First-principles data

According to RPBE, Mg1 N1 Sb1 Si1 in P3m1 (+1% uniaxial strain parallel to [0001]) has a calculated band gap of 0.15 eV.

According to HSE06@PBE, Ge1 O6 Si2 in C2 (shear strain of +3% between the [100] and [010] directions) has a calculated band gap of 6.48 eV.

At the GW (G0W0@PBE) level, B2 rubidium chloride ((111) plane strained biaxially by +2%) shows a calculated band gap of 7.43 eV. As measured, unstrained RbCl (NaCl type, Fm-3m) has a band gap of 8.2 eV.

According to PBE, Sn2C in P-3m1 has a calculated band gap of 0.00 eV.

According to rVV10, ZrSe2 in I41/amd has a calculated band gap of 0.00 eV. Experimentally, ZrSe2 (P-3m1) has a band gap of 1.18 eV.

At the GW (G0W0@PBE) level, rock salt sodium bromide shows a calculated band gap of 6.66 eV. When it is measured, the band gap is 7.1 eV.

According to PBE0@PBE, S8 Sn3 Zr1 in C2/m (+0.5% uniaxial strain parallel to [010]) (remark: doubtful: the k-points may have missed a band edge, or a crossing of bands) has a calculated band gap of 1.57 eV.

According to LAK, zirconium(IV) carbide in P6₃mc has a calculated band gap of 1.04 eV.